Computed values

compound & symmetry & system & theory & remark & result & observed \\
\hline
β-Mg2Si & - & neutral Si-site vacancy, supercell of 24 atoms & TASK & doubtful: the moment doesn't fit the electron count, so bands are partly filled on this k-mesh & M_tot per cell 0.963 μB; largest on-site spin moment 0.014 μB & - \\
NiCuO4 & Imma & (110) surface, 4.0 Å film & PBE & doubtful & density of states within about 0.2 eV of the Fermi energy 0.471 states/eV per atom; DOS spin polarization near EF -64.07 % & - \\
wurtzite GaAs & P63mc & - & r2SCAN & - & lattice parameter along the a axis 3.993 Å; c lattice constant 6.589 Å; mass per unit volume 5.279 g cm⁻³; mean nearest-neighbour distance 2.451 Å; minimum distance between any two atoms 2.451 Å & a = 3.989, c = 6.564 Å (powder); GaAs (zincblende, F-43m): density = 5.316 g/cm³ (300 K) \\
Cu4TiS4 & I-42m & - & MACE-MPA-0 (machine-learned potential) & - & formation energy from the elements -0.61 eV atom⁻¹ & - \\
CoNiSn4 & P4/mmm & Ag substituting for Ni, 1 in 4 & LDA & - & density of states within about 0.4 eV of the Fermi energy 0.460 states/eV per atom & - \\
AlGa3Sb2As2 & Fmm2 & - & PBE & - & mean atomic volume 26.8 Å^3/atom & - \\
molybdenum phosphide (MoP) & P-6m2 & (11-20) facet, 4.8-Å-thick slab & LDA & - & mean nearest-neighbour distance 2.380 Å; film thickness measured between the outermost atomic centers 3.646 Å; minimum distance between any two atoms 2.321 Å & - \\
simple cubic Ge & Pm-3m & (1 1 1) facet, 7.7-Å-thick slab & r2SCAN & - & calculated band gap 0.00 eV & - \\
ordered CaAs2.5P0.5 & Cm & - & PET-OMAD-S (machine-learned potential) & - & S-wave velocity of the polycrystalline material 2.471 km s⁻¹; Debye temperature (elastic) 292.6 K & - \\
zinc-blende CdTe & F-43m & - & PBE & - & mean atomic volume 36.2 Å^3/atom & volume = 34.01 Å³/atom (diffraction) \\
HfWS2Se2 & P3m1 & neutral Se vacancy (next to 3 Hf), 24-atom cell, from the pure elements & rev-vdW-DF2 & - & defect formation energy 2.15 eV & - \\
TaWSSe3 & P3m1 & neutral Ta-site vacancy, 24 atoms per supercell, pure elements as reference & r2SCAN+D3(BJ) & - & defect formation energy 3.99 eV & - \\